DFT results

formula & symmetry & theory & mean atomic volume [Å³/atom] & experiment \\
\hline
titanium(III) oxide (Ti₂O₃) & Immm, no. 71 & HSE06 hybrid DFT & 11.1 & Ti2O3 (R-3c): volume = 10.53 Å³/atom (diffraction) \\
SrZnSn & P6₃/mmc, no. 194 & r2SCAN meta-GGA & 28.2 & - \\
LuPtIn & P-62m & r2SCAN meta-GGA & 20.8 & - \\
GeSiO₄ & P2/c, no. 13 & r2SCAN meta-GGA & 8.4 & - \\
Sc₂SnSe₅ & C2/c, no. 15 & r2SCAN+rVV10 & 25.2 & - \\
Y2Pt2Te5 & P42/m & r2SCAN+rVV10 & 29.0 & - \\
Ba₂TiSiO₆ & P3̄m1, no. 164 & r2SCAN meta-GGA & 13.9 & - \\
ZrTi₃Mn₄Fe₄ & P4̄m2, no. 115 & r2SCAN meta-GGA & 13.8 & - \\
SrIr₂O₅ & P1̄, no. 2 & r2SCAN meta-GGA & 14.2 & - \\
Lu₄TiN₅ & I4/m, no. 87 & r2SCAN meta-GGA & 12.4 & - \\
K7Mg3Ru2Nb2O12F9 & P4/nmm & r2SCAN meta-GGA & 12.4 & - \\
MoSn3As6 & P21 & r2SCAN+rVV10 & 24.1 & - \\